Computed values

Experimentally, SnSe2 (P-3m1) has a volume of 25.64 Å³/atom (diffraction).
Task: estimate the PBE+D3(BJ) result for 1T-SnSe$_{2}$.
Answer: atomic volume 25.6 Å3/atom

Task: estimate the DFT-LDA result for TiSiC$_{2}$ (P3m1) (biaxially strained by +2% in the (0001) plane).
Answer: atomic volume 11.6 Å3/atom

Q: What does PET-OMat-S (machine-learned potential) give for W$_{2}$As$_{3}$ (C2/m) (under uniaxial strain of -0.8% in the [100] direction)?
A: The atomic volume is 17.7 Å3/atom.

Q: What does MACE-MPA-0 (machine-learned potential) give for SnSi$_{4}$Ge$_{5}$ (R3m) (biaxially strained by -1.5% in the (0001) plane)?
A: The atomic volume is 22.6 Å3/atom.

Measurements on BiScO3 (C2) at ambient pressure find a volume of 13.73 Å³/atom (diffraction).
Task: estimate the GGA-PBEsol result for BiScO3 (R3c) (at 5 GPa).
Answer: atomic volume 12.9 Å3/atom

Task: estimate the MACE-MPA-0 (machine-learned potential) result for HAuO2 (Pmn21) (at 10 GPa) (remark: doubtful).
Answer: atomic volume 9.5 Å3/atom

Task: estimate the PET-OMat-S (machine-learned potential) result for Hf2Si4CGe5 (P3m1).
Answer: atomic volume 20.1 Å3/atom

Experiment gives LiH2N (I-4) a volume of 8.13 Å³/atom (diffraction).
Q: What does MACE-MPA-0+D3(BJ) (machine-learned potential) give for LiH$_{2}$N (Pccn)?
A: The atomic volume is 7.4 Å3/atom.

Task: estimate the r²SCAN result for Zr$_{3}$SiO$_{8}$ (P$\bar{4}$3m).
Answer: atomic volume 10.6 Å3/atom

Q: What does PET-MAD-S 1.6 (machine-learned potential) give for InGa$_{3}$N$_{4}$ (Pm)?
A: The atomic volume is 12.4 Å3/atom.

Task: estimate the rev-vdW-DF2 result for Cu2WS4 (P-42m) (+3% biaxial strain in the (001) plane).
Answer: atomic volume 22.7 Å3/atom

Q: What does PBE+U give for CuCrMnO4 (Imma)?
A: The atomic volume is 11.1 Å3/atom.

Q: What does MACE-MPA-0 (machine-learned potential) give for the indium aluminum gallium sulfide InAlGa2S6 (Cm)?
A: The atomic volume is 20.9 Å3/atom.

Q: What does SevenNet-0 (machine-learned potential) give for Si$_{2}$GeO$_{6}$ (C222)?
A: The atomic volume is 14.9 Å3/atom.

In experiments on unstrained Ti (P63/mmc), the volume is 17.66 Å³/atom (diffraction).
Q: What does MEAM (force field) give for α-Ti (P6$_{3}$/mmc) (under uniaxial strain of +1.5% in the [1$\bar{1}$00] direction)?
A: The atomic volume is 17.7 Å3/atom.

Task: estimate the r2SCAN+rVV10 result for Th$_{2}$N$_{2}$BrCl (P2$_{1}$/m) (biaxially strained by +1.5% in the (001) plane).
Answer: atomic volume 20.5 Å3/atom

Experiment gives BaZrO3 (Pm-3m) a volume of 14.73 Å³/atom (diffraction).
Q: What does MACE-MPA-0 (machine-learned potential) give for cubic BaZrO3 (Pm-3m) (started as P4mm)?
A: The atomic volume is 15.4 Å3/atom.

Measurements on InTe (Fm-3m) find a volume of 29.22 Å³/atom (diffraction).
Q: What does GGA-PBEsol give for InTe (F-43m)?
A: The atomic volume is 41.5 Å3/atom.

When Cs3CeF6 (Fm-3m) is measured, the volume is 24.48 Å³/atom (diffraction).
Task: estimate the GGA-PBE result for Cs3CeF6 (Fm-3m).
Answer: atomic volume 27.4 Å3/atom

Q: What does r²SCAN give for HfVO4 (Pc)?
A: The atomic volume is 10.5 Å3/atom.

Q: What does GFN1-xTB (tight binding) give for Sn$_{2}$Ge$_{5}$Si (R3m) (biaxially strained by -2% in the (0001) plane)?
A: The atomic volume is 25.4 Å3/atom.

Q: What does GGA-PBE give for HfZr3S8 (I-42m)?
A: The atomic volume is 20.9 Å3/atom.

Q: What does MACE-MPA-0 (machine-learned potential) give for Ta$_{5}$Al$_{2}$C$_{3}$ (R$\bar{3}$m) (biaxially strained by +2% in the (0001) plane)?
A: The atomic volume is 14.0 Å3/atom.

Task: estimate the GGA-PBE result for HfZrO4 (I41/a).
Answer: atomic volume 11.3 Å3/atom

In the lab, ScB2 (P6/mmm) shows a volume of 10.08 Å³/atom (diffraction).
Q: What does rev-vdW-DF2 give for AlB2-type ScB$_{2}$?
A: The atomic volume is 9.9 Å3/atom.

Task: estimate the GGA-PBEsol result for La$_{2}$RuAlO$_{6}$ (P4/mmm) (P = 3 GPa).
Answer: atomic volume 11.3 Å3/atom

Q: What does GGA-PBEsol give for Ga2TeSe (R-3m) (-1% biaxial strain in the (11-20) plane)?
A: The atomic volume is 22.0 Å3/atom.

In the lab, unstrained Cu (Fm-3m) shows a volume of 11.81 Å³/atom (diffraction).
Task: estimate the GGA-PBEsol result for Cu (Fm$\bar{3}$m) (under uniaxial strain of +1.6% in the [110] direction).
Answer: atomic volume 11.4 Å3/atom

Task: estimate the GGA-PBE result for LiScF$_{4}$ (R$\bar{3}$m).
Answer: atomic volume 11.5 Å3/atom

Task: estimate the GGA-PBEsol result for chalcopyrite CuGaTe$_{2}$.
Answer: atomic volume 26.8 Å3/atom

Task: estimate the CHGNet 0.3.0 (machine-learned potential) result for ReMoN$_{2}$O$_{2}$ (Pc) (P = 6 GPa).
Answer: atomic volume 10.4 Å3/atom

Experimentally, unstrained MgAg (Pm-3m) has a volume of 18.16 Å³/atom (diffraction).
Q: What does SevenNet-l3i5 (machine-learned potential) give for MgAg (R$\bar{3}$m) (biaxially strained by -1.5% in the (0001) plane)?
A: The atomic volume is 18.7 Å3/atom.